Within LDA+U, MnPSe3 (C2/m) is found to have a theoretical energy gap of 1.18 eV. When MnPSe3 (rhombohedral van der Waals layered, R-3) is measured, the band gap is 2.27 eV (optical absorption).
In₅AlAs₄P₂ (Pmm2) was studied in optB88-vdW, where its theoretical energy gap equals 0.00 eV.
RbCu₃HfSe₄ (P4̄3m) was studied in HSE, where its theoretical energy gap equals 2.33 eV.
RbKAs₂F₁₂ (P1̄) (+1.6% biaxial strain in (001), no Poisson relaxation) was studied in vdW-DF-cx, where its theoretical energy gap equals 5.19 eV.
KBiTi₂O₆ (Fm3̄m) (P = 8 GPa) was studied in r²SCAN, where its theoretical energy gap equals 2.10 eV. As measured, K0.5Bi0.5TiO3 (alloy, P4mm) at ambient pressure has an optical gap of 3.01 eV (ceramic, direct, UV-visible).
AuBiTe2 (R3m) was studied in GGA-PBEsol, where its theoretical energy gap equals 0.00 eV.
Within HSE06@PBE, ordered Hf₀.₂₅Zr₀.₇₅S₂ (P4̄3m) is found to have a theoretical energy gap of 2.10 eV.
Ga₆AlSb₇ (Cm) was studied in GGA-PBE, where its theoretical energy gap equals 0.00 eV.
Within r²SCAN, YAuAl (F4̄3m) is found to have a theoretical energy gap of 0.00 eV.
titanium dioxide (P2₁/c) (lattice fixed to that of ZrO₂) was studied in r²SCAN, where its theoretical energy gap equals 2.81 eV. In the lab, unstrained TiO2 (phase not stated) shows a band gap of 3.2 eV (pure).
Within HSE06@PBE, quartz (silica) (P3₂21) ((0001) biaxial strain, ε = -1%) is found to have a theoretical energy gap of 7.73 eV. Measurements on unstrained SiO2 (quartz, P3121) find a band gap of 9.0 eV (approximate).
Na₆PbO₅ (I4mm) was studied in WC, where its theoretical energy gap equals 1.06 eV.